{"compound": "rhombohedral MgSn4Se5", "space_group": "R-3m, rhombohedral", "method": "PET-OMat-S (machine-learned potential)", "remark": "without LO-TO splitting", "highest zone-center phonon frequency [cm-1]": 228}
{"compound": "hexagonal PdPtFe6", "space_group": "P-6m2, hexagonal", "method": "EAM (force field)", "remark": "without LO-TO splitting", "highest zone-center phonon frequency [cm-1]": 267}
{"compound": "tetragonal Ti5W4Al", "space_group": "P4/mmm, tetragonal", "method": "SevenNet-l3i5 (machine-learned potential)", "remark": "without LO-TO splitting", "highest zone-center phonon frequency [cm-1]": 291}
{"compound": "CsNa2AsO4", "space_group": "I-42m", "method": "PBEsol", "remark": "without LO-TO splitting", "highest zone-center phonon frequency [cm-1]": 768}
{"compound": "tetragonal Co3Ru2", "space_group": "P4/mmm, tetragonal", "method": "MACE-MPA-0 (machine-learned potential)", "remark": "without LO-TO splitting", "highest zone-center phonon frequency [cm-1]": 223}
{"compound": "cubic LiTiIrSn", "space_group": "F-43m, cubic", "method": "PBEsol", "remark": "without LO-TO splitting", "highest zone-center phonon frequency [cm-1]": 409}
{"compound": "Ti2VAu", "space_group": "P42/mmc", "method": "HSE06", "remark": "without LO-TO splitting", "highest zone-center phonon frequency [cm-1]": 372}
{"compound": "tetragonal MgHfZrAg", "space_group": "P4mm, tetragonal", "method": "PET-MAD-S 1.6 (machine-learned potential)", "remark": "without LO-TO splitting", "highest zone-center phonon frequency [cm-1]": 217}
{"compound": "trigonal Rh3Ni2Cu", "space_group": "P3m1, trigonal", "method": "PET-OMat-S (machine-learned potential)", "remark": "without LO-TO splitting", "highest zone-center phonon frequency [cm-1]": 259}
{"compound": "hexagonal Nb4AlGeC2", "space_group": "P-6m2, hexagonal", "method": "HSEsol", "remark": "without LO-TO splitting", "highest zone-center phonon frequency [cm-1]": 657}
{"compound": "monoclinic BaPbGa4O8", "space_group": "Pm, monoclinic", "method": "SevenNet-l3i5 (machine-learned potential)", "remark": "without LO-TO splitting", "highest zone-center phonon frequency [cm-1]": 733}
{"compound": "Pb2Hg3SnS6", "space_group": "P3m1", "method": "PET-OMat-S (machine-learned potential)", "remark": "without LO-TO splitting", "highest zone-center phonon frequency [cm-1]": 229}
{"compound": "Cs2Rb2HgSb2", "space_group": "R-3m", "method": "r2SCAN", "remark": "without LO-TO splitting", "highest zone-center phonon frequency [cm-1]": 187}
{"compound": "tetragonal LaAuGa6", "space_group": "P4/mmm, tetragonal", "method": "PET-OMAD-S (machine-learned potential)", "remark": "without LO-TO splitting", "highest zone-center phonon frequency [cm-1]": 248}
{"compound": "orthorhombic In3GaAl2Sb6", "space_group": "Pmm2, orthorhombic", "method": "PET-MAD-S 1.6 (machine-learned potential)", "remark": "without LO-TO splitting", "highest zone-center phonon frequency [cm-1]": 304}
{"compound": "tetragonal SmFeSn", "space_group": "P4/nmm, tetragonal", "method": "PET-OMat-S (machine-learned potential)", "remark": "without LO-TO splitting", "highest zone-center phonon frequency [cm-1]": 194}
{"compound": "tetragonal LaAu4Cd3", "space_group": "P4/mmm, tetragonal", "method": "PBEsol", "remark": "without LO-TO splitting", "highest zone-center phonon frequency [cm-1]": 193}
{"compound": "tetragonal Rb2SCl4", "space_group": "I4/mmm, tetragonal", "method": "AM05", "remark": "without LO-TO splitting", "highest zone-center phonon frequency [cm-1]": 271}
{"compound": "AgSeO3", "space_group": "C2/m", "method": "LDA", "remark": "without LO-TO splitting", "highest zone-center phonon frequency [cm-1]": 711}
{"compound": "orthorhombic ScKSnS4", "space_group": "Imma, orthorhombic", "method": "PET-OMat-S (machine-learned potential)", "remark": "without LO-TO splitting", "highest zone-center phonon frequency [cm-1]": 314}
{"compound": "orthorhombic carbon dioxide (CO2)", "space_group": "Pbcn, orthorhombic", "system": "at a pressure of 4.5 GPa", "method": "rVV10", "remark": "without LO-TO splitting", "highest zone-center phonon frequency [cm-1]": 2329, "expt.": "CO2 (alpha-CO2 (cubic), Pa-3): highest zone-centre phonon 2344 cm⁻¹ (film, 65 K, infrared transmission spectroscopy)"}
{"compound": "tetragonal CaAg6Sn2", "space_group": "P4/mmm, tetragonal", "method": "SevenNet-l3i5 (machine-learned potential)", "remark": "doubtful: it relaxed to a cell whose proportions differ from the given one's by over 8%; without LO-TO splitting", "highest zone-center phonon frequency [cm-1]": 144}
{"compound": "trigonal Pd2TeSe6", "space_group": "P-31m, trigonal", "method": "r2SCAN", "remark": "without LO-TO splitting", "highest zone-center phonon frequency [cm-1]": 213}
{"compound": "cubic Zr4Ir7Ge6", "space_group": "Im-3m, cubic", "method": "PET-OMat-S (machine-learned potential)", "remark": "without LO-TO splitting", "highest zone-center phonon frequency [cm-1]": 257}
{"compound": "tetragonal LiAg2NbSe4", "space_group": "P-42m, tetragonal", "method": "AM05", "remark": "without LO-TO splitting", "highest zone-center phonon frequency [cm-1]": 408}
{"compound": "KNaTa2O6", "space_group": "Amm2", "method": "PBEsol", "remark": "without LO-TO splitting", "highest zone-center phonon frequency [cm-1]": 875}
{"compound": "SrNiPb2", "space_group": "Cmcm", "method": "SevenNet-l3i5 (machine-learned potential)", "remark": "without LO-TO splitting", "highest zone-center phonon frequency [cm-1]": 184}
{"compound": "In4AlAs3Sb2", "space_group": "Imm2", "method": "MACE-MPA-0 (machine-learned potential)", "remark": "without LO-TO splitting", "highest zone-center phonon frequency [cm-1]": 293}
{"compound": "monoclinic Zr2Nb4Mo2Si3Ge", "space_group": "C2, monoclinic", "method": "PET-OMAD-S (machine-learned potential)", "remark": "without LO-TO splitting", "highest zone-center phonon frequency [cm-1]": 379}
{"compound": "trigonal Fe5Si", "space_group": "P-3m1, trigonal", "method": "PBEsol", "remark": "without LO-TO splitting", "highest zone-center phonon frequency [cm-1]": 355}
{"compound": "triclinic C10H8ClP3", "space_group": "P-1, triclinic", "method": "HSE06+D3(BJ)", "remark": "without LO-TO splitting", "highest zone-center phonon frequency [cm-1]": 3242}
{"compound": "B1 indium mononitride", "system": "biaxial ε_∥ = -2.4%, (001) plane", "method": "GFN1-xTB (tight binding)", "remark": "without LO-TO splitting", "highest zone-center phonon frequency [cm-1]": 302, "expt.": "InN (F-43m): highest zone-centre phonon 457 cm⁻¹ (film, Raman scattering)"}